Calculated properties

DFT-r2SCAN run on scheelite-type lutetium orthovanadate (I4_1/a) finished: modulus of rigidity = 67 GPa, Young's modulus = 177 GPa
DFT-r2SCAN run on cubic Y8N7(100) surface (Fm-3m) finished: γ_surf = 1.08 J m-2
DD-r²SCANH with spin-orbit coupling run on Ba3Ga3NbSi2O14 (P321) finished: calculated energy band gap = 6.75 eV
r²SCAN+rVV10 run on Y6PdTe2 (Pnma) finished: bulk elastic modulus = 62 GPa
DFT-r2SCAN run on BaGe3O4 (P-62c) finished: bulk elastic modulus = 44 GPa
DFT-r2SCAN run on orthorhombic LuFe2BC (Cmcm) finished: largest atom-resolved magnetic moment = 1.87 μB, net magnetization = 0.00 T, modulus of the electron spin polarization P(EF) = 0.00 %, FM stabilisation energy against the most favourable competing order = -99 meV per magnetic atom
DFT-HSE06 run on MAX-phase Ti2GaN finished: calculated energy band gap = 0.00 eV
DFT-r2SCAN run on cubic Zn3BeSe4 (P-43m) finished: net magnetic moment μ = 0.00 μ_B/atom
r²SCAN, from the Fermi surface run on orthorhombic V2Rh5Ge (Pbam) finished: average plasma frequency = 1.80 eV
DFT-r2SCAN run on cubic Y2Zr2O7 (yttrium zirconate) (Fd-3m) finished: E_form = -3.79 eV per atom [measured: Y2Zr2O7 (Fm-3m): formation enthalpy -985.18 kcal/mol (298 K)]
a search for surface states (r²SCAN) run on monoclinic Bi2Ti4O11 (bismuth tetratitanate) (C2/c) finished: calculated band gap narrowing due to unoccupied surface states = 0.00 eV, calculated in-gap extent of occupied surface states above the bulk VBM = 0.10 eV, calculated portion of the bandgap spanned by surface states = 0.10 eV
DFT-r2SCAN run on tetragonal Pt3CuZn4(116) surface (I4/mmm) finished: γ_surf = 1.41 J m-2
r²SCAN+rVV10 run on hexagonal MoTe2 (molybdenum ditelluride) (P6_3/mmc), (0001) face finished: semi-local DFT electron affinity (EA) = 4.08 eV, semilocal ionization energy = 4.70 eV [measured: ionisation energy 4.9 eV ((0001) face, photoemission); MoTe2 (P63/mmc): electron affinity 4.14 eV (film, 5.6 nm, UPS valence edge combined with the Tauc gap)]
DFT-r2SCAN run on hexagonal TaRu3 (P-6m2), P_i center finished: ΔV on adding one P atom = 17.8 Å^3, change in total magnetization of the cell upon insertion of one P atom = 0.00 μB
DFT-HSE06 run on monoclinic Cu4Rh3Sb(SO4)8 (C2/m) finished: E_form = -1.14 eV per atom
DFT-PBEsol run on orthorhombic Sc4TeS2(131) surface (Cmcm) finished: γ_surf = 0.94 J m-2